r²SCAN run on tetragonal CdLiPS4 (space group #82) finished: volume = 23.6 Å3/atom
r²SCAN+rVV10 run on orthorhombic Ir2Y2C (space group #47) finished: volume = 17.9 Å3/atom
r²SCAN+rVV10 run on orthorhombic ScRbCl4 (space group #63) finished: volume = 29.2 Å3/atom
r²SCAN run on PbTi2C MAX phase finished: volume = 15.6 Å3/atom
r²SCAN run on YIr3GaSi (space group Pmma) finished: volume = 16.6 Å3/atom
HSE06 run on ilmenite-type ZnGeO3 (space group R-3) finished: volume = 9.9 Å3/atom
r²SCAN run on cubic PbLiSb (space group #216) finished: volume = 25.8 Å3/atom
r²SCAN run on tetragonal Ba2NF (space group #141) finished: volume = 23.2 Å3/atom
r²SCAN run on Hg6(AsO4)(BO3) (space group R3) finished: volume = 17.8 Å3/atom
r²SCAN+D4 run on monoclinic RhTe3 (space group #12) finished: volume = 27.6 Å3/atom
r²SCAN run on orthorhombic AlPt3NaGe (space group #44) finished: volume = 17.4 Å3/atom
rev-vdW-DF2 run on orthorhombic IBr (space group #63) finished: volume = 36.4 Å3/atom
r²SCAN+rVV10 run on cubic RaPoO3 (space group #221) finished: volume = 17.4 Å3/atom
r²SCAN run on MgHgPb (space group F-43m) finished: volume = 28.2 Å3/atom
r²SCAN+rVV10 run on SrTa2Cl12 (space group P4/nbm) finished: volume = 28.0 Å3/atom
r²SCAN+rVV10 run on K4S3Cl2 (space group Pmn21) finished: volume = 28.2 Å3/atom
r²SCAN+rVV10 run on cubic RhNaRb2F6 (space group #225) finished: volume = 14.8 Å3/atom [measured: volume 15.31 Å³/atom (diffraction)]
PBE run on Li3Sr2Al (space group P63/mmc) finished: volume = 28.1 Å3/atom
r²SCAN run on rhombohedral NbNaO3 (space group #160) finished: volume = 12.5 Å3/atom [measured: NbNaO3 (Pbcm): volume 11.92 Å³/atom (diffraction)]
r²SCAN run on AcNi2 (space group P6/mmm) finished: volume = 20.6 Å3/atom
r²SCAN run on hexagonal PbNaAs (space group #186) finished: volume = 30.4 Å3/atom
r²SCAN run on orthorhombic TaTiNdO6 (space group #26) finished: volume = 12.3 Å3/atom
r²SCAN+rVV10 run on monoclinic Cr6InTl3Rb2O24 (space group #12) finished: volume = 16.1 Å3/atom
PBEsol run on cubic AlMgY (space group #216) finished: volume = 26.1 Å3/atom
r²SCAN+rVV10 run on monoclinic AlSbI5 (space group #5) finished: volume = 43.5 Å3/atom
r²SCAN+D4 run on trigonal PtHg3Se2F6 (space group #164) finished: volume = 19.6 Å3/atom
r²SCAN+rVV10 run on orthorhombic NaF (space group #63) finished: volume = 13.9 Å3/atom [measured: NaF (Fm-3m): volume 12.49 Å³/atom (341 K, diffraction)]
r²SCAN+rVV10 run on Cs2LiVO4 (space group Pmn21) finished: volume = 18.0 Å3/atom [measured: Cs2LiVO4 (Cmc21): volume 19.02 Å³/atom (diffraction)]
PBE run on Na2ZnI4 (space group P21) finished: volume = 41.6 Å3/atom
r²SCAN run on B20 SnRh finished: volume = 17.1 Å3/atom [measured: volume 16.90 Å³/atom (diffraction)]
r²SCAN+D4 run on AlSO2Cl3 (space group P-1) finished: volume = 22.3 Å3/atom [measured: volume 22.58 Å³/atom (168 K, diffraction)]
r²SCAN run on orthorhombic Ti3CaBa2O9 (space group #25) finished: volume = 12.6 Å3/atom